In the lab, MgZn2O3 (alloy, P63mc) shows a band gap of 3.99 eV (film, optical transmission). We ran DFT-PBE on the (010) surface of MgZn2O3 (Imm2) (9.8 Å film) and found that its calculated direct band gap is 1.769 eV.
When the ordered Mg₀.₅Zn₀.₅Te (110) surface (Pmc2₁, #26) (3.9 Å film) is calculated with PET-OMat-S (machine-learned potential), the γ_surf is 0.2 J m-2.
When the HfPt₂Se₅Te (010) surface (Cm, #8) (5.6 Å film) is calculated with DFT-PBEsol, the mean nearest-neighbour distance is 2.473 angstrom, the film thickness measured between the outermost atomic centers is 4.573 angstrom and the closest atom–atom distance is 2.376 angstrom.
When a Cr dopant on a Mn site (CrMn) in manganese aluminum telluride (MnAl₂Te₄) (Fmm2, #42) (1 in 4) is calculated with DFT-PBEsol, the lattice parameter a is 8.305 angstrom, the lattice parameter b is 8.285 angstrom, the c-axis length is 12.33 angstrom, the average bond length at the dopant site (4 nearest neighbors) is 2.673 angstrom and the atomic volume change ΔΩ/Ω0 is -0.074 %.
We ran RPBE on the ordered In₀.₅Sc₀.₅N (010) surface (Pna2₁, #33) (10.6 Å film) and found that its calculated Eg is 1.8 eV.
We ran DFT-HSE06 on a free-standing 2D crystal of GeMnP₂Se₆ and found that its electron affinity χ is 3.8 eV.
When the cubic FeSbV (110) surface (10.2 Å film) is calculated with DFT (LDA) (remark: doubtful: it includes the strain energy of another functional's geometry), the γ_surf is 2.3 J m-2.
When the (010) surface plane of nickel silicide (NiSi) (Pmmn, #59) (9.8 Å film) is calculated with DFT-PBEsol, the D(EF) is 0.363 states/eV per atom.